DFT results

Formula	Space group	Case	Functional	Remark	Result	experimental value
ZrIrCuIn	F-43m	-	PET-MAD-S 1.6 (machine-learned potential)	without LO-TO splitting	highest zone-center phonon 184 cm-1	-
cadmium magnesium zinc oxide Cd2Mg3ZnO6	#1	-	DFT (r2SCAN)	-	bulk modulus 122 GPa	-
CoIr3Pt8 intermetallic	#12	-	MACE-MPA-0 (machine-learned potential)	-	bulk modulus 281 GPa	-
GeSi3	P-6m2	on the lattice of SnSi3	hybrid DFT (HSE06)	without LO-TO splitting	highest zone-center phonon 451 cm-1	Si0.75Ge0.25 (diamond-type random alloy, Fd-3m): highest zone-centre phonon 502 cm⁻¹ (film, 300 K, Raman scattering)
Sn5SiP6	Cm	-	r2SCAN+D3(BJ)	-	formation energy 0.01 eV/atom	-
SnSi2Ge3	I-4m2	-2% uniaxial strain along [001]	WC	doubtful: the gap is so narrow that the bands may be crossed or inverted	theoretical band gap 0.07 eV	-
FeNi5 intermetallic	#187	-	OFR2	-	magnetic moment 0.98 μB/atom	-
TiCu2Pt intermetallic	#99	-	hybrid DFT (HSE06)	-	theoretical band gap 0.00 eV	-
AuAgY2Sr2Se6	#38	-	r2SCAN0	-	theoretical smallest direct gap 3.290 eV	-
tin silicide SnSi5	#156	+3% equibiaxial strain in (0001)	mBEEF	-	volume 23.2 Å³/atom	-
Al4N3P	Cm	-	DFT (PBEsol)	-	volume 12.6 Å³/atom	-
Ti3Cu4 intermetallic	#139	+1% uniaxial deformation along [001]	DFT (r2SCAN)	-	lowest optical phonon at the zone centre (negative if imaginary) 116.3 cm⁻¹	-
barium zinc indium germanide BaZnIn2Ge	#44	-	PET-OMat-S (machine-learned potential)	-	formation energy -0.33 eV/atom	-
Ga3AlPBi3	Pmm2	-	DFT (PBEsol)	-	transverse speed of sound in a polycrystal 1.969 km/s; elastic Debye temperature 214.2 K	-
indium gallium aluminum antimonide InGaAlSb3	#8	-	mBEEF	-	volume 31.0 Å³/atom	-
potassium silver niobium oxide K2AgNbO4	#82	-	DFT (PBEsol)	-	static dielectric constant 7.5	-
barium indium aluminum germanide BaInAl2Ge	#44	-	DFT (PBEsol)	-	formation energy -0.31 eV/atom	-
lutetium sulfide Lu3S4	#12	-	SevenNet-l3i5 (machine-learned potential)	-	formation energy -2.06 eV/atom	-
In2AlGa3Sb6	P1	-	DFT (PBEsol)	-	formation energy -0.10 eV/atom	-
Ag3CuAl6 intermetallic	#164	-	SevenNet-l3i5 (machine-learned potential)	-	volume 16.4 Å³/atom	-
lead zinc selenide PbZnSe2	#186	-	hybrid DFT (HSE06)	doubtful: it includes the strain energy of another functional's geometry	formation energy -0.58 eV/atom	-
silver indium gallium telluride Ag3InGa2Te6	#5	-	SevenNet-0 (machine-learned potential)	-	bulk modulus 37 GPa	-
NaAgTiF6	P312	-	hybrid DFT (HSE06)	doubtful	electron effective mass 7.44 m_e	-
ordered Cd0.5Hg0.25Zn0.25S0.25Te0.75	#38	-	DFT (r2SCAN)	without LO-TO splitting	highest zone-center phonon 238 cm-1	-